Simulation summary

## Al1 Ga3 O6 (Cm, No. 8)
LDA results
hole mass (harmonic mean over directions): 3.944 m_e

## Cd2 Mg1 S3 (P3m1, No. 156)
PBEsol results
volume: 24.0 Å³/atom

## Al1 As3 Ga2 (Imm2, No. 44)
PBE results
volume: 23.7 Å³/atom

## Ge1 Pd2 Si1 (Pmc2₁, No. 26), under uniaxial strain of +2% in the [001] direction
MACE-MPA-0 (machine-learned potential) results
energy relative to the unstrained cell: 2.509 meV/atom
uniaxial stress, positive in tension: 2.541 GPa

## gamma-copper(I) iodide (F4̄3m, No. 216), biaxially strained by -0.75% in the (111) plane
PBEsol results
remark: doubtful
static permittivity: 7.7
measured: unstrained CuI (F-43m): static permittivity 6.5 (experimental value quoted from Hanson et al.)

## Cd1 S3 Se1 Zn3 (Cm, No. 8)
PBE results
static permittivity: 9.8

## Li2 Nb1 O6 P1 (R3, No. 146)
SevenNet-l3i5 (machine-learned potential) results
lowest optical phonon at the zone centre (negative if imaginary): 166.6 cm⁻¹

## Al1 B1 N1 Sb1 (P6̄m2, No. 187), same cell size and shape as AlBNAs
LDA results
remark: doubtful
elastic constant C11: 527.3 GPa
elastic constant C12: 321.8 GPa
elastic constant C13: 24.96 GPa
elastic constant C33: 33.84 GPa
elastic constant C44: -5.41 GPa

## Ni (Fm-3m)
PBE results
remark: doubtful
bulk modulus: 197 GPa
measured: bulk modulus 176 GPa (fcc, polycrystal)

## Ti5NbC3N3 (P3m1), -2% uniaxial strain along [1-100]
PBE results
mean transverse strain: 0.455 %

## MoW3S2Se6, sheet, -1% biaxial strain in its plane
PBEsol results
mean distance to the nearest neighbour: 2.452 Å
height between the outermost atoms: 3.419 Å
shortest distance from S to its first shell of neighbours: 2.389 Å
longest distance from S to its first shell of neighbours: 2.397 Å

## Au4 In7 Sb1 (Amm2, No. 38), at 1 GPa
rVV10 results
density of states within about 0.4 eV of the Fermi level: 0.320 states/eV per atom

## defect chalcopyrite cadmium gallium telluride
r2SCAN results
mean electron mass: 0.14 m_e

## As1 In2 Sb1 (P4̄m2, No. 115), under uniaxial strain of +1.5% in the [001] direction
PBE results
volume: 33.1 Å³/atom

## BNbO4 (I41/amd)
PBEsol results
energy of formation: -2.72 eV/atom

## Co1 Ni1 Ru1 Si6 (Imm2, No. 44), at 16 GPa
PET-OMat-S (machine-learned potential) results
volume: 12.7 Å³/atom